{"formula": "Ag3PS4", "sg": "Pmn21", "case": "-0.5% biaxial strain parallel to (100)", "xc": "r2SCAN meta-GGA", "wavenumber of the lowest-lying optical phonon at the Brillouin zone centre (negative if imaginary) [cm⁻¹]": 23.67, "ε∞ (isotropic average)": 6.455, "directionally averaged long-wavelength refractive index": 2.541}
{"formula": "Sc4BiTe4", "sg": "C2/m", "xc": "PET-MAD-S 1.6 (machine-learned potential)", "Hill shear modulus [GPa]": 30.53, "Young's modulus (Voigt–Reuss–Hill average) [GPa]": 74.03, "Hill-averaged Poisson ratio": 0.212, "longitudinal sound speed in the polycrystalline material [km/s]": 3.795, "polycrystalline transverse sound velocity [km/s]": 2.294, "Debye characteristic temperature from elastic data [K]": 246.9}
{"formula": "cubic Laves phase TaCr2", "xc": "r2SCAN meta-GGA", "density of states N(E) averaged over approximately EF ± 0.2 eV [states/eV per atom]": 0.864, "Hill shear modulus [GPa]": 78.50, "Young's modulus (Voigt–Reuss–Hill average) [GPa]": 214.2, "C11 [GPa]": 346.7, "C12 [GPa]": 222.0, "C44 [GPa]": 91.59}
{"formula": "Pt2AgGa", "sg": "I4/mmm", "xc": "r2SCAN meta-GGA", "volume per atom [Å^3/atom]": 15}
{"formula": "MgHfRuRh", "sg": "F-43m", "xc": "HSE06 hybrid DFT", "wavenumber of the lowest-lying optical phonon at the Brillouin zone centre (negative if imaginary) [cm⁻¹]": 160.7}
{"formula": "Cu2Ga2STe3", "sg": "C2", "xc": "r2SCAN meta-GGA", "remark": "without LO-TO splitting", "highest phonon wavenumber at q = 0 (without LO–TO splitting) [cm⁻¹]": 301}
{"formula": "Sr2CaInC", "sg": "P4/mmm", "xc": "DFT (PBEsol)", "wavenumber of the lowest-lying optical phonon at the Brillouin zone centre (negative if imaginary) [cm⁻¹]": 52.25}
{"formula": "SrPt2ZnAl", "sg": "I-4m2", "xc": "r2SCAN meta-GGA", "mass density [g/cc]": 9.596, "nearest-neighbor distance averaged over all atoms [Å]": 2.687, "unit-cell parameter a [Å]": 4.190, "lattice constant c [Å]": 11.24, "average distance from the Zn site to its 4 nearest neighbors [Å]": 2.543}
{"formula": "Zr2AuB2", "sg": "Cmmm", "xc": "r2SCAN meta-GGA", "mass density [g/cc]": 9.327, "nearest-neighbor distance averaged over all atoms [Å]": 2.269, "unit-cell parameter a [Å]": 3.144, "b-axis length [Å]": 13.34, "lattice constant c [Å]": 3.404, "average distance from the Zr site to its 6 nearest neighbors [Å]": 2.518}
{"formula": "Pb5SeTe4", "sg": "C2/m", "xc": "DFT-LDA", "remark": "doubtful", "directional harmonic mean hole mass ⟨1/mh*⟩⁻¹ [m_0]": 0.095}
{"formula": "In3BP4", "sg": "Pmm2", "xc": "PET-MAD-S 1.6 (machine-learned potential)", "K0 [GPa]": 77}
{"formula": "HgHfF6", "sg": "R-3", "xc": "SevenNet-0+D3(BJ) (machine-learned potential)", "remark": "doubtful: it relaxed to a cell whose proportions differ from the given one's by over 8%", "E_form [eV per atom]": -2.9}
{"formula": "CsYCdBr6", "sg": "P312", "xc": "DFT (PBEsol)", "calculated E_gap [eV]": 3.3}
{"formula": "ZrMoZn4", "sg": "F-43m", "case": "-0.5% biaxial strain in the (111) plane", "xc": "PET-OMat-S (machine-learned potential)", "volume per atom [Å^3/atom]": 15}
{"formula": "Cu2CoSiS4", "sg": "Pc", "xc": "r2SCAN+rVV10", "remark": "not the ground state", "largest local magnetic moment (spin contribution) [μ_B]": 2.303}
{"formula": "Li2TlAsI6", "sg": "R-3", "case": "+1% uniaxial strain along [0001]", "xc": "r2SCAN meta-GGA", "volume per atom [Å^3/atom]": 38}
{"formula": "RhAs", "sg": "Pnma", "xc": "r2SCAN+rVV10", "density of states N(E) averaged over approximately EF ± 0.4 eV [states/eV per atom]": 0.435}
{"formula": "SrCuGe", "sg": "P63/mmc", "case": "+1.6% biaxial strain in the (11-20) plane", "xc": "PET-MAD-S 1.6 (machine-learned potential)", "strain energy per atom [meV per atom]": 3.259, "mean in-plane stress (negative in compression) [GPa]": 1.350}
{"formula": "MgCd3Te2S2", "sg": "Fmm2", "xc": "HSE06 hybrid DFT", "highest phonon frequency at q = 0 for the cell used in the calculation [cm⁻¹]": 311.8, "enthalpy of mixing ΔH_mix from the I-42m end members MgCd3Te4 and MgCd3S4 [meV per atom]": 42.19}
{"formula": "Au5Ag", "sg": "Cmmm", "case": "uniaxially strained by +0.5% along [010]", "xc": "r2SCAN meta-GGA", "remark": "without LO-TO splitting", "highest phonon wavenumber at q = 0 (without LO–TO splitting) [cm⁻¹]": 146}
{"formula": "Sr2CdO2ClBr", "sg": "I4mm", "xc": "DFT (PBEsol)", "volume per atom [Å^3/atom]": 20}
{"formula": "ZrPd2Ga", "sg": "Fm-3m", "xc": "PET-OMat-S (machine-learned potential)", "E_form [eV per atom]": -0.7}
{"formula": "BiSbTe2S", "sg": "P2/m", "xc": "r2SCAN+D4", "CBM effective mass [m_0]": 0.10}
{"formula": "B2 CoFe", "sg": "Pm-3m", "xc": "HISS", "volume per atom [Å^3/atom]": 12, "measured": "volume = 11.66 Å³/atom (diffraction)"}